Calculated properties

According to PET-MAD-S 1.6 (machine-learned potential), ordered Hg$_{0.4}$Mg$_{0.6}$S$_{0.4}$Te$_{0.6}$ (Imm2) has a volume of 29.8 Å³ per atom. According to Stillinger-Weber (force field), Cd5ZnTeS3Se2 (Cm) has a volume of 26.2 Å³ per atom. At the PBEsol level, Al5As4Sb (I-4m2) shows a volume of 24.1 Å³ per atom. At the PBEsol level, Ti$_6$W$_3$NiPd$_2$ (Immm) shows a volume of 14.8 Å³ per atom. At the SevenNet-0 (machine-learned potential) level, NiAs-type NbS shows a volume of 15.9 Å³ per atom. As measured, it has a volume of 15.42 Å³/atom (diffraction). At the HSE06 level, V4AuGa (Cmmm) shows a volume of 14.1 Å³ per atom. At the HSE06 level, Hg$_3$SnS$_2$Te$_2$ (P3m1) (under 6 GPa pressure) shows a volume of 28.6 Å³ per atom. At the r2SCAN+SOC level, RbRaF$_6$ (Pm$\bar{3}$) shows a volume of 17.4 Å³ per atom. At the r2SCAN+D3(BJ)-ATM level, Sc3VO4Cl4 (Fmm2) shows a volume of 18.0 Å³ per atom. According to optB88-vdW, HfAg5 (P4/mmm) (+2% biaxial strain in the (001) plane) has a volume of 18.9 Å³ per atom. At the BEEF-vdW level, NbMo$_4$Si (Amm2) (+2% [001] uniaxial strain) shows a volume of 15.7 Å³ per atom. According to PBEsol, InSiP (R3m) has a volume of 23.4 Å³ per atom.